Simulation summary

We ran DFT (r2SCAN) on ReSeS (F4̄3m, cubic) and found that its calculated E_gap is 0.6 eV. When ReSeS (alloy, P-1) is measured, the optical gap is 1.39 eV (exciton peak in optical absorption). We ran DFT-PBEsol on NaZr₂CO₂ (P3̄m1, trigonal) and found that its net magnetization is 0.0 μB/atom. When GaAl (P63/mmc) is calculated with linear response in PBEsol, the electron-phonon interaction constant λ is 0.75. We ran DFT (r2SCAN) on RbBiS₂ (C2/c, monoclinic) and found that its ρ_calc is 4.43 g/cm^3, its decomposition energy (negative if stable) is 35 meV/atom and its cohesive energy per atom is 3.11 eV/atom.